| Crystal | Symmetry | Case | Method | Remark | Average volume per atom [Å^3/atom] | measured |
|---|---|---|---|---|---|---|
| L12 NbCo₃ | Pm3̄m | under uniaxial strain of +1.6% in the [001] direction | GGA-PBEsol | - | 11.6 | - |
| Si3Nb4N7 | R-3m | at 6 GPa | GGA-PBEsol | - | 9.5 | - |
| TiNiZn₅ | P4/mmm | (001)-plane biaxial strain: +0.8% | SevenNet-l3i5 (machine-learned potential) | - | 15.4 | - |
| ditantalum pentoxide | C2/m | under uniaxial strain of -1.2% in the [100] direction | SevenNet-l3i5 (machine-learned potential) | doubtful: it relaxed to a cell whose proportions differ from the given one's by over 8% | 18.4 | unstrained Ta2O5 (Pmmm): volume = 12.73 Å³/atom (diffraction) |
| Na₃CrH₆ | C2/m | (001)-plane biaxial strain: -1.5% | r²SCAN | - | 10.9 | - |
| Ru₂MoCrN₄ | P6̄m2 | - | r²SCAN | - | 9.4 | - |
| Al₅N₃PBi | R3m | - | PET-OMAD-S (machine-learned potential) | - | 15.2 | - |
| Sc₂SeTe₂ | R3̄m | - | rVV10 | - | 28.0 | - |
| ScPt₂Cd | P4/mmm | under an applied pressure of 5 GPa | PET-OMAD-S (machine-learned potential) | - | 16.4 | - |
| TaVCo₂ | P2₁/m | under an applied pressure of 12 GPa | PET-MAD-S 1.6 (machine-learned potential) | - | 12.1 | - |
| Ca2CeIn9 | I4/mmm | - | GGA-PBEsol | - | 24.8 | - |
| Ta₂Co₃NiSi₄ | P4̄m2 | - | r²SCAN | - | 12.5 | - |
| Sr₃Ta₂O₃S₄ | P6₃ | - | LDA | - | 19.5 | - |
| triiron aluminide | Fm3̄m | under uniaxial strain of +1.5% in the [110] direction | GGA-PBEsol | - | 11.4 | - |
| SbN₂F₅ | Immm | - | PET-MAD-S 1.6+D3(BJ) (machine-learned potential) | - | 16.8 | - |
| ZrTi₂N | Cmmm | - | PET-OMAD-S (machine-learned potential) | - | 14.6 | - |
| TaNb2SiC4 | P3m1 | P3m1 order with 30% unlike pairs | SevenNet-l3i5 (machine-learned potential) | - | 13.4 | - |
| Cs₂RbMg₁₂As₉ | Cmmm | - | GGA-PBEsol | - | 26.2 | - |
| CuAuSn₈ | C222 | (010)-plane biaxial strain: -0.8% | SevenNet-l3i5 (machine-learned potential) | - | 25.3 | - |
| TiVSi | P4/nmm | - | r²SCAN | - | 14.4 | - |
| C₅H₈NO₃PSe | P2₁/c | - | rVV10 | - | 10.6 | - |
| Zr₃Bi₂Sb | Cmcm | under uniaxial strain of -3% in the [010] direction | r²SCAN | - | 24.4 | - |
| C₂₈H₂₀F₄N₆ | P2₁/m | under an applied pressure of 1.5 GPa | r2SCAN+D3(BJ) | - | 9.1 | C28H20F4N6 (P21/m) at ambient pressure: volume = 10.30 Å³/atom (200 K, diffraction) |
| K2Pd | P6/mmm | - | WC | - | 28.0 | - |